Calculated properties

r2SCAN run on Ba3Mg9Zn2 [Immm] finished: reflectance at 450 nm = 63 %, reflectance at 550 nm = 63 %, reflectance at 633 nm = 67 %, reflectance at 650 nm = 68 %
r2SCAN run on CaRh4P2 [P42/mnm, #136] finished: average volume per atom = 15 A^3/atom
r2SCAN run on calcium chromate (CaCrO4) [Cmcm, #63] finished: compression modulus = 63 GPa; vs lab value: CaCrO4 (I41/amd): bulk modulus = 103.7 GPa (powder, energy-dispersive X-ray diffraction in a diamond anvil cell)
r2SCAN run on Cu3ZnGe [R-3m] finished: real part of the relative permittivity at 633 nm = -22, ε2 at 633 nm = 23
r2SCAN run on La5Ni5Cu2 [C2/m] finished: real part of the relative permittivity at 633 nm = -2.6, ε2 at 633 nm = 22
HSE06 run on Li3Cr2PaTe6 [C2/m] finished: theoretical electronic band gap = 0.0 eV
r2SCAN run on Sc6FeAl2 [P-62m] finished: C11 = 112 GPa, C12 = 48.5 GPa, C13 = 50.9 GPa, C33 = 98.0 GPa, C44 = 53.6 GPa
r2SCAN+rVV10 shifted to the HSE06 gap run on C8H12MgN2O8 [P21/c, #14] finished: refractive index at 589 nm for light polarized nearly perpendicular to the ab plane = 1.57, refractive index n at 8° from [100] (λ = 589 nm) = 1.68, refractive index for 589 nm light polarised parallel to the b-axis = 1.77
r2SCAN+rVV10 run on In6GaBi2 [Amm2, #38] finished: Im ε_inter at ħω = 3 eV = 11, Im ε_inter at ħω = 5 eV = 2.4
r2SCAN run on TaW8Mo3 [C2/m, #12] finished: unscreened plasma frequency = 6.57 eV, rms band velocity at the Fermi level = 8.30 ×10⁵ m/s, product of electrical resistivity ρ and carrier mean free path λ = 9.99 ×10⁻¹⁶ Ω m², smallest principal plasma frequency = 6.47 eV, highest plasma frequency ωp in any direction = 6.72 eV, ρ0λ along the best axis = 9.43 ×10⁻¹⁶ Ω m²
r2SCAN run on Ti4IrZn3 [P4/mmm, #123] finished: average Bader volume per Ti atom = 10.9 Å³, average Bader volume per Ir atom = 25.4 Å³, average Bader volume per Zn atom = 17.4 Å³
r2SCAN run on Mn3Sb2 [R-3m, #166] finished: electronic density of states N(EF) with SO coupling = 0.49 per eV per atom
r2SCAN+U run on Zn3Ni4Sb2O12 [C2/c, #15] finished: average volume per atom = 11 A^3/atom
r2SCAN run on Th3P4-type Gd3S4 finished: ΔEf = -2.3 eV per atom
r2SCAN+rVV10 run on Ba12Ga3O4 [Im-3, #204] finished: average volume per atom = 33 A^3/atom
r2SCAN run on La2MoO6 [C2/c, #15] finished: ΔEf = -3.2 eV per atom
HSE06 run on Ac2NpN2Te2 [C2/m, #12] finished: theoretical direct band gap = 0.97 eV
r2SCAN run on NaLiBeF4 [Pnma, #62] finished: effective electron mass in the b direction = 0.69 m_0, me* along a = 0.69 m_0, electron m* (∥ c) = 0.71 m_0
r2SCAN+SOC run on C17H18FeO [P1] finished: VB spin splitting = 0.00 meV, CB spin splitting = 0.00 meV
r2SCAN+rVV10 run on GaSBr [Pca21, #29] finished: hole eff. mass (c direction) = 1.2 m_0, hole effective mass along a = 3.4 m_0, mh* along b = 10 m_0
r2SCAN run on Ba5Al5Pb [P-6m2, #187] finished: resistivity × MFP, worst axis = 58.7 ×10⁻¹⁶ Ω m²
r2SCAN+rVV10 run on La4BiSb2Te [P2/m, #10] finished: density of states at the Fermi level = 0.29 per eV per atom
r2SCAN shifted to the HSE06 gap run on NaLaRu2O8 [P1, #1] finished: refractive index extrapolated to infinite wavelength = 2.34, clamped-ion dielectric permittivity ε(∞) = 5.50, real refractive index (589 nm) = 2.58, long-wavelength birefringence = 0.111, birefringence value (Δn) at λ = 589 nm = 0.182, E_onset (direct absorption, α = 1/μm) = 2.46 eV
r2SCAN run on La2Au3ZnGa4 [P-4m2, #115] finished: Vzz(La) = 6.41 ×10²¹ V/m², asymmetry parameter of the electric field gradient at La = 0.20, La NQCC (absolute value) = 31.9 MHz, highest La NQR frequency = 6.81 MHz, Vzz(Zn) = -3.62 ×10²¹ V/m², asymmetry parameter of the electric field gradient at Zn = 0.00